At the PBE+D3(BJ) level, rhombohedral tetraaluminium tricarbide (space group No. 166) (remark: doubtful: it includes the strain energy of another functional's geometry) shows a formation energy per atom of -0.14 eV/atom. Experimentally, it has a formation enthalpy of -208 kJ/mol (powder, 298.15 K, oxygen bomb combustion calorimetry).